DFT (LDA) run on columbite-type SnO2 finished: volume = 11.5 Å³ per atom [measured: SnO2 (P42/mnm): volume = 11.91 Å³/atom (diffraction)]